Simulation summary

* Au2Cu [#164], +0.75% equibiaxial strain in (0001): AM05 density of states within about 0.2 eV of the Fermi level 0.284 states/eV per atom, mean Fermi velocity 11.33 10⁵ m/s, energy relative to the unstrained cell 1.257 meV/atom, mean in-plane stress, positive in tension 1.651 GPa
* osbornite (TiN), -1.5% uniaxial strain parallel to [001]: r²SCAN lowest optical phonon at the zone centre (negative if imaginary) 511.6 cm⁻¹
* In2Al4PAs5 [P3m1], +1.8% shear strain between [1-100] and [11-20]: PET-OMat-S (machine-learned potential) energy relative to the unstrained cell 0.485 meV/atom, shear stress 0.409 GPa
* AlGaN2 [#156], -0.5% uniaxial strain parallel to [1-100]: GGA-PBE volume 11 Å³ per atom
* TaW2MoSe8 [#156], -1.2% equibiaxial strain in (0001): PBE+D3(BJ) volume 20 Å³ per atom
* VSeTe, freestanding sheet, ε_biax = -0.5% in plane: GGA-PBE mean distance to the nearest neighbour 2.570 Å, height between the outermost atoms 3.545 Å, shortest distance from V to its first shell of neighbours 2.500 Å, longest distance from V to its first shell of neighbours 2.713 Å
* GaAlO3 [#8], +0.75% equibiaxial strain in (001): GGA-PBEsol longest distance from Al to its first shell of neighbours 2.015 Å, strain normal to the (001) plane -0.431 %
* SiGe [P3m1], -2% uniaxial strain along [0001]: HSE calculated smallest direct gap 1.322 eV
* La2Pd4Ga3Al3 [P6/mmm]: PBE+SOC density of states within about 0.4 eV of the Fermi level 0.438 states/eV per atom
* Fe2SnSi [P-6m2], on the lattice of Fe2GeSi: GGA-PBEsol magnetic moment 0.5 μB per atom
* stannite Cu2ZnSnSe4, -0.8% uniaxial strain parallel to [100]: PET-MAD-S 1.6+D3(BJ) (machine-learned potential) energy relative to the unstrained cell 0.156 meV/atom, uniaxial stress, positive in tension -0.289 GPa
* GeZrO3 [#87], at a pressure of 1 GPa: HSE06@PBE calculated band gap 2.9 eV
* SnGeS2 [#31], +4.5% [001]/[010] shear strain: rev-vdW-DF2 (remark: doubtful: the k-points may have missed a band edge, or a crossing of bands) electron effective mass 0.30 electron masses
* MgZn4O5 [#160]: SevenNet-l3i5+D3(BJ) (machine-learned potential) volume 12 Å³ per atom
* B2NP [#25], at a pressure of 1 GPa: PBE+D3(BJ) (remark: doubtful: the k-points may have missed a band edge, or a crossing of bands) electron effective mass 0.56 electron masses
* AgInCuSn [Pm], -2.4% biaxial strain in the (001) plane: GGA-PBEsol volume 19 Å³ per atom
* VRuP6 [#2]: GGA-PBE magnetic moment 0.2 μB per atom
* Mn6AlBSb [#174]: PET-OMat-S (machine-learned potential) formation energy -0.1 eV per atom
* LuAgMnO4 [#57]: r²SCAN magnetic moment 0.4 μB per atom
* Na3LiNb4O12 [#5], +1.5% equibiaxial strain in (001): r2SCAN+D3(BJ)-ATM volume 14 Å³ per atom
* Ba3Zr2TiO9 [#123]: MACE-MPA-0 (machine-learned potential) formation energy -3.3 eV per atom
* Al2AsSb [#156], -3% equibiaxial strain in (0001): r²SCAN lowest optical phonon at the zone centre (negative if imaginary) 36.14 cm⁻¹
* Pd4GeGa [#187], same cell size and shape as Pd4GeSi: GGA-PBEsol mean distance to the nearest neighbour 2.547 Å, mean distance from the Ga site to its 3 nearest neighbours 2.432 Å
* Ge9Si [I-4m2]: r²SCAN lattice constant a 3.998 Å, lattice constant c 28.16 Å, density 5.030 g/cm³, mean distance to the nearest neighbour 2.441 Å, shortest distance from Si to its first shell of neighbours 2.417 Å, longest distance from Si to its first shell of neighbours 2.417 Å
* Sr2GeMnO6 [#164]: GGA-PBEsol (remark: not the ground state) largest spin moment on one atom 2.372 μB
* Ga2PSb [#160]: PET-MAD-S 1.6 (machine-learned potential) volume 24 Å³ per atom
* AlB2P2Sb [P3m1]: GGA-PBEsol (remark: doubtful: the gap is so narrow that the bands may be inverted) hole mass (harmonic mean over directions) 0.284 m_e
* Ga2AlN3 [#44], -1% uniaxial strain parallel to [010]: GGA-PBEsol electron effective mass 0.21 electron masses
* HfZr2Si3C6 [#157]: SCAN (remark: doubtful) electron effective mass 0.28 electron masses
* PtAu [P-6m2], +1.5% biaxial strain in the (0001) plane: GGA-PBEsol lowest optical phonon at the zone centre (negative if imaginary) 43.36 cm⁻¹
* Na2CaZnF6 [#123]: GGA-PBEsol volume 15 Å³ per atom
* CoSi [#198], same cell size and shape as RhSi: r²SCAN bulk modulus 11 GPa; vs observed: unstrained CoSi (P213): bulk modulus 207 GPa